Computed values

Compound	Space group	System	Theory	Remark	Result	experimental value
NaH2I	P21/m	-	DFT-LDA	-	theoretical largest energy gap near the Fermi level 4.224 eV; theoretical energy separation between the highest filled and lowest empty states 4.224 eV	-
FeRuAg2O8	I-4	-	OFR2	-	density of states within about 0.4 eV of the Fermi energy 0.298 states/eV per atom; spin polarization around the Fermi energy 27.22 %; largest local magnetic moment (spin contribution) 0.969 Bohr magnetons	-
Ag4CuIn	Cm	neutral In vacancy (13-fold site), 36-atom cell, from the pure elements	hybrid DFT (HSE06)	doubtful: it includes the strain energy of another functional's geometry	formation energy 0.89 eV	-
Mg3Y3AgZn2	P-62m	(10-10) surface, 19.4 Å film	DFT (PBEsol)	-	E_vac − EF 3.16 eV	-
Pd12AgSn3	P4/mmm	neutral Ag-on-Sn antisite (site 1 of 2), relative to the pure elements, supercell of 32 atoms	hybrid DFT (HSE06)	doubtful: it includes the strain energy of another functional's geometry	formation energy 2.30 eV	-
YTaN2O	Pmc21	-	LAK	-	theoretical energy gap 3.03 eV	YTaN2O (alloy, Pnma): band gap 2.1 eV (diffuse reflectance)
stannite Cu2CdGeSe4	I-42m	Sc substitutional on Cd, 1-in-5 replacement	MACE-MPA-0+D3(BJ) (machine-learned potential)	-	ΔE_sub -1.87 eV	-
Cs2MnF2Cl4	I4/mmm	(100) face, 10.3 Å thick	DFT (PBEsol)	-	CBM depth below vacuum 5.45 eV	-
Zr4NbN5	R-3m	neutral Zr vacancy (site 1 of 2), 30-atom host supercell	DFT (r2SCAN)	-	average outward displacement of the defect's nearest neighbors 0.087 Å; maximum displacement of a host atom from its unrelaxed position 0.224 Å	-
LaVN2	P31	O substituting for N, 1 in 18	r2SCAN+rVV10	-	density of states within about 0.4 eV of the Fermi energy 0.606 states/eV per atom	-
Sc6PtBi2	P31m	neutral Bi vacancy, 27-atom host supercell	hybrid DFT (HSE06)	-	density of states within about 0.4 eV of the Fermi energy 0.829 states/eV per atom	-
SrSeO3	Pnma	-	r2SCAN+D3(BJ)-ATM	-	theoretical energy gap 4.42 eV	-